First-principles data

Task: estimate the DFT-r2SCAN result for ordered Zr0.5Ti0.5PdSn in P-4m2 (under 2 GPa) (remark: without LO-TO splitting).
Answer: maximum zone-center phonon frequency (no LO-TO splitting) 231 1/cm

Task: estimate the Stillinger-Weber (force field) result for Cd3SSeTe in P3m1 (+3% biaxial strain in the (0001) plane, other dimensions held) (remark: without LO-TO splitting).
Answer: maximum zone-center phonon frequency (no LO-TO splitting) 331 1/cm

Q: What does DFT-PBE give for NiSi2 in Fm-3m (-3% uniaxial strain along [001]) (remark: without LO-TO splitting)?
A: The maximum zone-center phonon frequency (no LO-TO splitting) is 348 1/cm.

Task: estimate the DFT-PBE result for WC-type niobium nitride (remark: without LO-TO splitting).
Answer: maximum zone-center phonon frequency (no LO-TO splitting) 521 1/cm

Task: estimate the GFN1-xTB (tight binding) result for B20 cobalt monosilicide in P2_13 (remark: without LO-TO splitting).
Answer: maximum zone-center phonon frequency (no LO-TO splitting) 410 1/cm
Experimentally, CoSi (P213) has a highest zone-centre phonon of 423.4 cm⁻¹ (B20 cubic, single crystal, 40 K, inelastic neutron scattering).

Task: estimate the non-SCC DFTB (tight binding) result for coesite (SiO2) in C2/c (remark: without LO-TO splitting).
Answer: maximum zone-center phonon frequency (no LO-TO splitting) 1254 1/cm
As measured, SiO2 (rutile (stishovite), P42/mnm) has a highest zone-centre phonon of 967 cm⁻¹ (Raman scattering).

Q: What does SevenNet-l3i5 (machine-learned potential) give for ordered Ta0.5Nb0.5P in Imm2 (remark: without LO-TO splitting)?
A: The maximum zone-center phonon frequency (no LO-TO splitting) is 326 1/cm.

Q: What does rigid-ion Morse (force field) give for cubic barium stannate in Pm-3m (under biaxial strain of -2.4% in the (110) plane) (remark: without LO-TO splitting)?
A: The maximum zone-center phonon frequency (no LO-TO splitting) is 744 1/cm.
In experiments on BaSnO3 (cubic perovskite, Pm-3m), the highest zone-centre phonon is 723 cm⁻¹ (single crystal, LO3 mode, flux-grown, far-IR spectroscopy).